[WC] CrTiNbN3 (P-3m1): density of states within about 0.4 eV of the Fermi level = 0.438 states/eV per atom, spin polarisation near the Fermi level = -0.41 %, largest spin moment on one atom = 2.238 μB
[MACE-MPA-0 (machine-learned potential)] NbMo3 (P2/m) (remark: without LO-TO splitting): top optical phonon = 245 cm-1
[DFT-PBEsol] LAH (LiAlH4) (P-43m), +1.5% isotropic strain within the (110) plane (remark: without LO-TO splitting): top optical phonon = 1875 cm-1; vs experiment: unstrained LiAlH4 (alpha, monoclinic, P21/c): highest zone-centre phonon 1829 cm⁻¹ (powder, 300 K, Raman spectroscopy)
[LDA (VWN)] MoAg (P-6m2), cell parameters taken from CoAg: density of states within about 0.2 eV of the Fermi level = 0.655 states/eV per atom, mean Fermi velocity = 6.279 10⁵ m/s
[TASK] cubic perovskite barium titanium oxide, uniaxially strained by +2% along [001], zero transverse strain: calculated smallest direct gap = 2.564 eV; vs experiment: unstrained BaTiO3 (Pm-3m): band gap 3.41 eV (thermal gap from high-temperature equilibrium conductivity (above 600 C), conductivity minimum vs PO2)
[DFT-PBEsol] RuCoPtSi6 (P3m1): volume = 14.4 Å³/atom
[DFT-r2SCAN] ScInAl2N4 (P4/mmm) (remark: doubtful): hole mass (harmonic mean over directions) = 0.489 m_e
[PBE+D3(BJ)] PdNb2S3Se3 (Cm), uniaxial strain ∥ [010]: -0.8%: lattice constant a = 12.01 Å, lattice constant b = 3.253 Å, lattice constant c = 10.09 Å, density = 5.848 g/cm³, mean distance to the nearest neighbour = 2.458 Å, shortest distance from Se to its first shell of neighbours = 2.454 Å
[PET-OMat-S (machine-learned potential)] Sr2TiSnO6 (Fm-3m): lowest optical phonon at the zone centre (negative if imaginary) = -130.3 cm⁻¹
[PBE0@PBE] WSSe, two-dimensional structure, ε_biax = +1.5% in plane (remark: doubtful): ionization energy = 5.67 eV
[DFT-PBEsol] copper(II) oxide (CuO) (P63/mmc), pressure: 2.5 GPa (remark: doubtful): density of states within about 0.4 eV of the Fermi level = 0.902 states/eV per atom
[MACE-MPA-0+D3(BJ) (machine-learned potential)] Hf3Ge3N8 (Imm2): volume = 11.6 Å³/atom
[SevenNet-l3i5 (machine-learned potential)] Ga4AsP3 (Amm2): lowest optical phonon at the zone centre (negative if imaginary) = 71.61 cm⁻¹
[revPBE] Pb2HfTiO6 (P4/mmm): energy of formation = -2.33 eV/atom
[PET-OMat-S (machine-learned potential)] Au3Ga (Pm-3m): elastic constant C11 = 109.0 GPa, elastic constant C12 = 110.2 GPa, elastic constant C44 = -6.71 GPa
[DFT-r2SCAN] Na2MnGeO5 (P4/nmm): largest spin moment on one atom = 2.730 μB
[rev-vdW-DF2] Mo2SeTe3 (P3m1), +0.75% biaxial strain in the (0001) plane: hole mass (harmonic mean over directions) = 1.534 m_e, energy relative to the unstrained cell = 1.250 meV/atom, mean in-plane stress, positive in tension = 1.196 GPa
[DFT-PBEsol] BaPbZr2O6 (I4mm), -1.6% isotropic strain within the (001) plane: lattice constant a = 5.788 Å, lattice constant c = 8.551 Å, density = 7.223 g/cm³, mean distance to the nearest neighbour = 2.160 Å, shortest distance from O to its first shell of neighbours = 2.003 Å, longest distance from O to its first shell of neighbours = 2.273 Å
[DFT-PBE] rock-salt potassium chloride (Fm-3m): shear modulus (Hill average) = 9.36 GPa, Young's modulus (Hill average) = 23.56 GPa, elastic constant C11 = 36.56 GPa, elastic constant C12 = 6.11 GPa, elastic constant C44 = 6.69 GPa; vs experiment: shear modulus 10 GPa (cubic, polycrystal, 293 K), Young's modulus 25 GPa (cubic, 293 K, polycrystalline average calculated from single-crystal elastic data), C11 40.95 GPa (adiabatic), C12 6.9 GPa (cubic, single crystal, 298 K, adiabatic), C44 6.3 GPa (NaCl type, single crystal, 298 K)
[SevenNet-0 (machine-learned potential)] In6AlAs7 (I-4m2): energy of formation = -0.26 eV/atom
[PBE+D3] 2H-SiC (P63mc), started as wurtzite: volume = 10.4 Å³/atom; vs experiment: volume 10.34 Å³/atom (diffraction)
[DFT-PBE] MnGa4 (Im-3m): net moment = 0.00 μB/atom
[SevenNet-l3i5 (machine-learned potential)] Au2AsPO8 (C2), (001) plane strained biaxially by +1.5%, remaining dimensions unchanged: energy relative to the unstrained cell = 1.397 meV/atom, mean in-plane stress, positive in tension = 0.922 GPa
[GFN1-xTB (tight binding)] MoZrSe4 (P-6m2), +1% isotropic strain within the (0001) plane (remark: doubtful: it relaxed to a cell whose proportions differ from the given one's by over 8%; without LO-TO splitting): top optical phonon = 263 cm-1